Simulation summary

| crystal | symmetry | case | experiment | method | result |
|---|---|---|---|---|---|
| chalcopyrite copper gallium telluride | I-42d | - | band gap = 1.23 eV (chalcopyrite) | r2SCAN | calculated bandgap 0.72 eV |
| Ta2RbO2Cl4 | Pmm2 | - | - | r2SCAN+rVV10, from the optical spectrum | free-carrier plasma energy 2.41 eV |
| RbGdS2 | R-3m | - | volume = 27.71 Å³/atom (293 K, diffraction) | r2SCAN+rVV10 | volume 27.6 Å³/atom |
| GaZn2AgSe4 | I-4 | - | - | r2SCAN | total (electronic + ionic) dielectric constant used for polaron modeling 10.2 |
| RbSrAu4 | P6/mmm | - | - | r2SCAN | net magnetic moment μ 0.00 μ_B/atom |
| MoBr2F2 | Cmmm | - | - | rev-vdW-DF2 | ΔEf -1.44 eV per atom |
| Ag2NaKCl4 | P4/mmm | - | - | r2SCAN | net magnetic moment μ 0.00 μ_B/atom |
| Ag2SeO4 (silver selenate) | P31m | - | - | r2SCAN | separation ΔE between the top valence band and the next lower band at the hole band edge 0.00 eV; minimum CB to CB+1 separation ΔE_min around the CBM 3.91 eV; minimum VB1–VB2 splitting over states near the VBM 0.00 eV; average in-plane hole effective mass (r2SCAN) 0.96 m₀ |
| Hg7K2 | P-3m1 | - | - | r2SCAN | volume 29.4 Å³/atom |
| LaYS3 (lanthanum yttrium sulfide) | R3c | - | - | r2SCAN | mass per unit volume 3.95 g/cm^3; decomposition energy ΔEd (compound minus competing phases) 54 meV atom⁻¹; cohesive energy 5.81 eV per atom |
| KICl4 (potassium tetrachloroiodate) | I4/mcm | - | KICl4 (monoclinic, H0_10, P21/c): formation enthalpy = -570 kJ/mol (298 K) | r2SCAN+rVV10 | ΔEf -1.05 eV per atom |
| Cu4Na3Se4 | P2/m | wavelength: 633, thickness: 10 | - | PBEsol, from the optical spectrum | free-carrier plasma energy 2.41 eV |